| formula | symmetry | theory | remark | stiffness matrix element C33 [GPa] | stiffness matrix element C44 [GPa] | stiffness matrix element C66 [GPa] | experiment |
|---|---|---|---|---|---|---|---|
| Ti2InC MAX phase | - | r2SCANh | - | 278 | 97.3 | 123 | - |
| Au | Fm-3m | revPBE | - | 140 | 23.3 | 23.3 | C44 = 42 GPa (cubic, single crystal, 296.5 K) |
| WB4 | P63/mmc | DFT (LDA) | - | 1036 | 178 | 227 | - |
| NaCl-type BaO | - | BLYP | - | 104 | 37.3 | 37.3 | C44 = 34 GPa (single crystal, single-crystal ultrasonics) |
| Re2P | Pnma | vdW-DF2 | - | 386 | 155 | 144 | - |
| Pb5Ge3O11 | P3 | hybrid DFT (HSE06) | - | 68.8 | 18.5 | 20.2 | C33 = 93 GPa (298 K, ultrasonic pulse superposition), C44 = 22.3 GPa (298 K, ultrasonic), C66 = 21.3 GPa (298 K, ultrasonic pulse superposition) |
| rhombohedral perovskite LaAlO3 | - | HSEsol | - | 422 | 129 | 101 | C33 = 411 GPa (Brillouin scattering and ultrasound), C44 = 121 GPa (Brillouin scattering and ultrasound), C66 = 93 GPa (Brillouin scattering and ultrasound) |
| antifluorite Na2S | - | revTPSS | - | 53.5 | 17.1 | 17.1 | C44 = 21.3 GPa (antifluorite) |
| layered perovskite Sr2RuO4 | I4/mmm | revPBE | - | 200 | 59.3 | 52.0 | C33 = 257.2 GPa (tetragonal layered perovskite, single crystal, 4 K, resonant ultrasound spectroscopy), C44 = 65.7 GPa (300 K, resonant ultrasound spectroscopy), C66 = 65.5 GPa (tetragonal layered perovskite, single crystal, 4 K, resonant ultrasound spectroscopy) |
| Ce7Ni3 | P63mc | DFT-PBEsol | it relaxed far from the starting structure | 94.7 | 16.2 | 12.6 | - |
| CsCl-type CsI | Pm-3m | AM05 | - | 21.1 | 4.2 | 4.2 | C44 = 6.2 GPa (single crystal, 293 K, ultrasonic) |
| rutile TiO2 | P42/mnm | BLYP | - | 457 | 113 | 201 | C33 = 484 GPa (single crystal, 300 K), C44 = 124 GPa, C66 = 190.2 GPa (single crystal, 300 K) |